With r²SCAN+D3(BJ), we obtain for Hg4MgS4Se (R3m, #160) ((0001) plane strained biaxially by +0.8%) a mean atomic volume of 25.8 A^3/atom.
With r²SCAN+SOC, we obtain for GaTi6As2 (P-62m, #189) a mean atomic volume of 16.1 A^3/atom.
Calculations on As4Se7 (P-1, #2) with r²SCAN+D3(BJ) yield a mean atomic volume of 26.4 A^3/atom.
Calculations on disodium carbonate (P63/mcm, #193) with r²SCAN yield a mean atomic volume of 10.7 A^3/atom. As measured, Na2CO3 (C2/m) has a volume of 11.39 Å³/atom (110 K, diffraction).
Calculations on Cu3Pd (P63/mmc, #194) with r²SCAN yield a mean atomic volume of 12.4 A^3/atom. Experimentally, Cu3Pd (P4/mmm) has a volume of 12.50 Å³/atom (diffraction).
Calculations on HgSrF4 (P4/mmm, #123) with HSE yield a mean atomic volume of 15.4 A^3/atom.
With PBEsol+D3, we obtain for Zn2OCl2 (P-3m1, #164) a mean atomic volume of 15.3 A^3/atom.
With r²SCAN+rVV10, we obtain for Mg2SiGeAs4 (I-4, #82) a mean atomic volume of 23.8 A^3/atom.
With AM05, we obtain for PbNaH (P21/m, #11) a mean atomic volume of 22.9 A^3/atom.
With r²SCAN, we obtain for open-framework elemental silicon (Si24) (Cmcm, #63) (+0.8% [010] uniaxial strain) a mean atomic volume of 21.8 A^3/atom. Measurements on unstrained Si (Fd-3m) find a volume of 20.02 Å³/atom (diffraction).
Calculations on Al2BPAs2 (P3m1, #156) (at 6 gigapascals) with SCAN+rVV10 yield a mean atomic volume of 17.9 A^3/atom.
With HSE, we obtain for HgNiYGe2 (I-4m2, #119) ((001) plane strained biaxially by +0.75%) a mean atomic volume of 18.7 A^3/atom.
Calculations on CoPtF6 (R-3) (+0.8% biaxial strain in the (10-10) plane) with GGA-PBEsol yield a mean atomic volume of 12.5 A^3/atom. Experiment gives unstrained CoPtF6 (R-3) a volume of 12.46 Å³/atom (diffraction).
With PET-MAD-S 1.6 (machine-learned potential), we obtain for H4PbNCl3 (R3, #146) a mean atomic volume of 19.6 A^3/atom.
Calculations on orthorhombic lanthanum gallium oxide (Pnma, #62) ((001) plane strained biaxially by +0.75%) with CHGNet 0.3.0+D3(BJ) (machine-learned potential) yield a mean atomic volume of 12.1 A^3/atom. Experiment gives unstrained LaGaO3 (Pnma) a volume of 11.74 Å³/atom (diffraction).
With GGA-PBEsol, we obtain for AlO (Imm2) a mean atomic volume of 14.7 A^3/atom.